DFT results

| crystal | symmetry | functional | volume per atom [Å³ per atom] | experiment |
|---|---|---|---|---|
| rammelsbergite (nickel diarsenide) | Pnnm | DFT-PBE | 17 | volume 16.29 Å³/atom (diffraction) |
| tetragonal Ag2LiZn | P4/mmm | AM05 | 15 | - |
| monoclinic ordered Ga1.5Al0.5AsBi | Cm | PET-MAD-S 1.6+D3(BJ) (machine-learned potential) | 27 | - |
| tetragonal ordered Pt2Si0.25Ge0.75 | P4/mmm | r2SCAN+D3(BJ)-ATM | 16 | - |
| monoclinic ordered Sb2Se1.25S1.75 | Pm | PET-MAD-S 1.6+D3(BJ) (machine-learned potential) | 26 | - |
| tetragonal ordered K0.5Na0.5AlTe2 | I422 | PET-OMAD-S+D3(BJ) (machine-learned potential) | 27 | - |
| monoclinic Ir2PdNiSi4 | Pm | SevenNet-l3i5 (machine-learned potential) | 14 | - |
| TiFeO3 | R32 | MACE-MPA-0 (machine-learned potential) | 11 | TiFeO3 (R-3): volume 10.53 Å³/atom (diffraction) |
| monoclinic TiTaSi4 | C2/m | PET-OMAD-S (machine-learned potential) | 14 | - |
| AgSbTe2 | R-3m | DFT-PBEsol | 27 | AgSbTe2 (P4/mmm): volume 27.91 Å³/atom (293 K, diffraction) |
| vacancy-ordered double perovskite cesium hexabromostannate | Fm-3m | MACE-MPA-0 (machine-learned potential) | 40 | - |
| rhombohedral GaAlNAs | R3m | PET-OMat-S (machine-learned potential) | 16 | - |
| In2Al2AsPSb2 | Pm | DFT-r2SCAN | 28 | - |
| monoclinic ordered Ga1.5Al0.5O3 | Cm | DFT-PBEsol | 10 | - |
| orthorhombic CsKPdBr4 | Pmmm | DFT-PBE | 40 | - |
| Pb3SiGe4 | P-43m | AM05 | 29 | - |
| monoclinic ordered Hf0.5Ti0.5GeSi | C2 | PET-MAD-S 1.6 (machine-learned potential) | 16 | - |
| tetragonal FeCo3PtNi3 | P-4m2 | MACE-MPA-0 (machine-learned potential) | 12 | - |
| orthorhombic TaTiHf4Nb2Si8 | Cmmm | DFT-r2SCAN | 16 | - |
| rhombohedral ordered Cs2Hf0.5Zr0.5Br6 | R-3m | DFT-PBEsol | 35 | - |
| Au8Pd4InBi3 | I4/mmm | PET-MAD-S 1.6 (machine-learned potential) | 19 | - |
| tetragonal ordered Zr0.25Ti0.75O2 | I-42m | DFT-PBEsol | 10 | - |
| rhombohedral MgCdZn4O6 | R3 | SevenNet-0 (machine-learned potential) | 13 | - |
| monoclinic Ta3Nb4VC5N3 | Cm | MACE-MPA-0 (machine-learned potential) | 11 | - |
| orthorhombic calcium plumbate | Pbam | DFT-r2SCAN | 14 | volume 13.73 Å³/atom (diffraction) |
| rhombohedral LaSc2GaO6 | R3 | MACE-MPA-0 (machine-learned potential) | 12 | - |
| rhombohedral YGaO3 | R-3c | PW91 | 11 | - |
| Al2AsP | P21/m | LAK | 23 | - |
| tetragonal ordered Sn0.25Si0.25Ge0.5 | P-4m2 | GFN1-xTB (tight binding) | 25 | - |
| tetragonal BaAg2As2 | I4/mmm | PET-MAD-S 1.6 (machine-learned potential) | 23 | volume 23.02 Å³/atom (295 K, diffraction) |
| AlGa3P4 | P-43m | DFT (LDA) | 20 | - |
| MoS2 | Cm | PET-MAD-S 1.6+D3(BJ) (machine-learned potential) | 18 | MoS2 (R3m): volume 17.68 Å³/atom (diffraction) |